DFT results

| compound | symmetry | theory | result | expt. |
|---|---|---|---|---|
| monoclinic K3CeAs2S8 | P2_1/c, no. 14 | PBEsol | mass per unit volume 2.876 g/cm3; mean nearest-neighbour distance 2.450 angstrom; a 9.405 angstrom; b-axis lattice constant 16.76 angstrom; c 9.748 angstrom; lattice angle β of the conventional cell 93.92 ° | - |
| L10 VIr | P4/mmm | PBEsol | mass per unit volume 15.01 g/cm3; mean nearest-neighbour distance 2.647 angstrom; a 2.718 angstrom; c 3.640 angstrom; mean bond length between the Ir site and its 12 nearest neighbours 2.671 angstrom | a = 2.77, c = 3.651 Å (diffraction) |
| As4Te5 | P21/m | HSE06+D3 | mass per unit volume 5.182 g/cm3; mean nearest-neighbour distance 2.569 angstrom; a 8.019 angstrom; b-axis lattice constant 8.825 angstrom; c 8.688 angstrom; lattice angle β of the conventional cell 102.2 ° | - |
| Heusler Ni2MnSb | Fm-3m | PBEsol | mass per unit volume 9.164 g/cm3; mean nearest-neighbour distance 2.587 angstrom; a 5.973 angstrom; mean bond length between the Sb site and its 8 nearest neighbours 2.587 angstrom | a = 5.985 Å (L2_1 (Heusler)) |
| orthorhombic BaCaHgAs2 | Cmc2_1, no. 36 | HSE06 | mass per unit volume 6.179 g/cm3; mean nearest-neighbour distance 2.889 angstrom; a 4.450 angstrom; c 7.162 angstrom; mean bond length between the Hg site and its 4 nearest neighbours 2.768 angstrom | - |
| rhombohedral La2Ir | R-3m, no. 166 | PBEsol | mass per unit volume 8.657 g/cm3; mean nearest-neighbour distance 2.858 angstrom; a 4.311 angstrom; mean bond length between the Ir site and its 6 nearest neighbours 2.858 angstrom | - |
| SnCd5S2Se4 | C2/m | r²SCAN | mass per unit volume 6.420 g/cm3; mean nearest-neighbour distance 2.757 angstrom; a 17.41 angstrom; b-axis lattice constant 4.026 angstrom; c 8.045 angstrom; lattice angle β of the conventional cell 103.3 ° | - |
| tetragonal KZn4Bi3 | P4/mmm, no. 123 | r²SCAN | mass per unit volume 6.849 g/cm3; mean nearest-neighbour distance 2.915 angstrom; a 4.501 angstrom; c 11.10 angstrom; mean bond length between the Zn site and its 9 nearest neighbours 3.072 angstrom | - |